First-principles data

Compound & Symmetry & System & Theory & Remark & Volume [Å³/atom] & expt. \\
\hline
Pb$_{3}$ZrTi$_{2}$O$_{9}$ & P4mm & uniaxial strain ε = +2% along [110] & SevenNet-l3i5 (machine-learned potential) & - & 14 & - \\
ZrGe3O8 & P2/c & P2/c order with 50% unlike pairs & DFT (PBEsol) & - & 11 & - \\
VAsCl & P3m1 & - & PBE+D3(BJ) & - & 17 & - \\
tetragonal ZrO$_{2}$ & - & uniaxial strain ε = -0.5% along [110] & rigid-ion Morse (force field) & doubtful & 11 & unstrained ZrO2 (P42/nmc): volume = 11.13 Å³/atom (diffraction) \\
LuZnTlC2 & P-4m2 & - & rev-vdW-DF2 & - & 18 & - \\
ordered InAs$_{0.5}$Sb$_{0.5}$ & P$\bar{4}$m2 & - & PBE+D3(BJ) & - & 32 & - \\
CrMn$_{3}$O$_{6}$ & R3 & - & PET-OMat-S (machine-learned potential) & - & 11 & - \\
RhCo$_{3}$ & Pmm2 & - & MACE-MPA-0 (machine-learned potential) & - & 12 & - \\
TaMo$_{5}$ & Cmmm & - & EAM (force field) & - & 16 & - \\
orthorhombic NaTaO3 & Pnma & +2% uniaxial strain along [001] & PET-OMat-S (machine-learned potential) & - & 12 & unstrained NaTaO3 (Pnma): volume = 11.74 Å³/atom (diffraction) \\
GeTiO$_{3}$ & P4mm & - & TPSS & - & 12 & - \\
CoPtNi2Si4 & Pm & - & GFN1-xTB (tight binding) & doubtful: it relaxed to a cell whose proportions differ from the given one's by over 8% & 14 & - \\
ordered Ge$_{0.25}$Si$_{0.75}$ & R3m & +0.75% biaxial strain parallel to (0001) & SevenNet-l3i5 (machine-learned potential) & - & 21 & - \\
Nb$_{3}$CN$_{2}$ & P$\bar{3}$m1 & -2.4% biaxial strain parallel to (0001) & DFT (PBEsol) & - & 10 & - \\
PdCo$_{3}$GeSi$_{3}$ & R3 & -1% biaxial strain parallel to (0001) & PET-MAD-S 1.6 (machine-learned potential) & - & 12 & - \\
FeCoNi$_{2}$ & F$\bar{4}$3m & - & EAM (force field) & - & 11 & - \\
Ag$_{3}$PO$_{4}$ & C2/c & +2% biaxial strain parallel to (010) & DFT (PBE) & - & 15 & unstrained Ag3PO4 (P-43n): volume = 13.68 Å³/atom (diffraction) \\
InP & - & +1% biaxial strain parallel to (001) & CHGNet 0.3.0 (machine-learned potential) & - & 27 & unstrained InP (F-43m): volume = 25.27 Å³/atom (diffraction) \\
In$_{2}$GeHfO$_{7}$ & Cm & - & MACE-MPA-0 (machine-learned potential) & - & 15 & - \\
CoCu & Cmmm & - & DFT (PBEsol) & - & 11 & - \\
hcp Ru & P63/mmc & at 16 GPa & rSCAN & - & 13 & Ru (P63/mmc) at ambient pressure: volume = 13.55 Å³/atom (diffraction) \\
ordered HgS$_{0.5}$Se$_{0.5}$ & P3m1 & - & DFT (PBE) & - & 29 & - \\
Ge$_{4}$Si$_{5}$C$_{5}$ & Cm & uniaxial strain ε = -1.2% along [100] & DFT (PBE) & - & 14 & - \\
ordered NiGe$_{0.25}$Si$_{0.75}$ & Pm & -1.6% biaxial strain parallel to (001) & DFT (PBE) & - & 12 & - \\